Formula  Space group  System  Theory  Remark  Computed band gap [eV]  experimental value
orthorhombic ordered W<sub>0.5</sub>Mo<sub>0.5</sub>Se<sub>2</sub>  Pmmn, no. 59  -1% uniaxial strain along [010]  HSE06+D3(BJ)-ATM  -  1.21  W0.5Mo0.5Se2 (monolayer, P63/mmc): optical gap 1.57 eV (monolayer, 300 K, photoluminescence)
cubic copper(I) selenide  Pn-3m, no. 224  -  PBE0  -  3.67  Cu2Se (α, Fm-3m): band gap 1.25 eV
rhombohedral calcium titanate  R3m, no. 160  -  PBEsol+U  -  2.52  CaTiO3 (perovskite, Pnma): band gap 3.5 eV (approximate)
tetragonal Rb<sub>2</sub>FBr  P4/mbm, no. 127  at 2 GPa  PBE  -  4.00  -
OsRuAs4  P2/m  +0.75% uniaxial strain along [001]  GW (G0W0 from PBE)  -  0.88  -
orthorhombic tungsten trioxide  Cmcm, no. 63  -  r2SCAN+D3(BJ)  doubtful  1.08  WO3 (P21/c): band gap 2.76 eV
rhombohedral ordered Sc<sub>0.6</sub>Al<sub>0.4</sub>N  R-3m, no. 166  +2.4% biaxial strain in the (0001) plane, other dimensions held  PBE  -  0.50  -
rhombohedral ordered Si<sub>0.5</sub>Sn<sub>0.5</sub>  R-3m, no. 166  +1% biaxial strain in the (11-20) plane  HSE06@PBE  doubtful: the step to a band edge, which was taken from another method's bands, may not hold here  0.70  -
monoclinic MgCdW<sub>2</sub>O<sub>8</sub>  P2, no. 3  -  PBE  -  3.17  -
monoclinic GaIn<sub>2</sub>Sb<sub>3</sub>  Cc, no. 9  -  RPBE  -  0.00  -
hexagonal ZrSiC<sub>2</sub>  P6<sub>3</sub>mc, no. 186  -1.2% biaxial strain in the (0001) plane  HSEsol  -  1.42  -
GaAl5N3As3  P3m1  -  revPBE+D3(BJ)  -  0.00  -
tetragonal germanium dioxide  P4<sub>3</sub>2<sub>1</sub>2, no. 96  -  PBE0  -  5.88  GeO2 (rutile, P42/mnm): band gap 4.68 eV
BaO2  I4/mmm  on the lattice of SrO2  r2SCAN+rVV10  -  2.83  -
elpasolite Cs2KInF6  Fm-3m  +4.5% shear strain between [110] and [001]  PBEsol  -  5.65  -
cubic MgRh  Pm-3m, no. 221  on the lattice of MgAg  SCAN  -  0.00  -
trigonal ordered Ge<sub>0.625</sub>Si<sub>0.375</sub>  P3m1, no. 156  +1% uniaxial strain along [11-20], other dimensions held  GFN1-xTB (tight binding)  -  0.21  -
orthorhombic PbCdSe<sub>2</sub>  Pmn2<sub>1</sub>, no. 31  -  PBE0@PBE  -  1.69  -
wurtzite GaP  P63mc  -  PBE  -  1.28  GaP (wurtzite, P63mc): band gap 2.13 eV (nanostructure, 4 K)
14H-silicon carbide  -  -  HSE06@PBE  -  2.73  SiC (2H, P63mc): band gap 3.3 eV (indirect)
MoSeTe  P3m1  -  HSE06@PBE  -  0.63  -
orthorhombic HfNb<sub>2</sub>CN<sub>2</sub>  Imm2, no. 44  +2.4% uniaxial strain along [010]  PBEsol  -  0.00  -
cubic boron nitride  F-43m, no. 216  -1.6% biaxial strain in the (001) plane  GW (G0W0 from PBE)  -  5.88  unstrained BN (zincblende, F-43m): band gap 6.4 eV (300 K)
monoclinic ordered Zr<sub>0.25</sub>Ti<sub>0.75</sub>O<sub>2</sub>  P2/m, no. 10  -  r²SCAN  -  2.36  -
Si2HfCN2  P3m1  -  PBE  -  0.00  -
TiZrO4  Cmmm  -  GW (G0W0 from LDA)  -  3.60  TiZrO4 (alloy, Pbcn): band gap 3.65 eV (diffuse reflectance at room temperature)
cubic perovskite lead metastannate  -  at 5 GPa  HSEsol  -  3.38  PbSnO3 (Fd-3m) at ambient pressure: band gap 2.8 eV (powder, UV-vis diffuse reflectance)
orthorhombic WMo<sub>2</sub>  Fmmm, no. 69  +1.5% biaxial strain in the (001) plane, other dimensions held  PW91  -  0.00  -
Cd2ZnSe3  I-4m2  -  HSE06@PBE  -  1.43  Cd2ZnSe3 (alloy, P63mc): band gap 1.99 eV (295 K, photoluminescence)
monoclinic ordered TiSi<sub>0.875</sub>Ge<sub>0.125</sub>  P2/m, no. 10  +1.2% uniaxial strain along [100]  AM05  -  0.00  -
AgCuCr2O4  C2/m  -  PBE+rVV10L+U  -  1.80  -
monoclinic VPtTe<sub>4</sub>  P2/m, no. 10  -1.5% uniaxial strain along [001]  LDA  -  0.00  -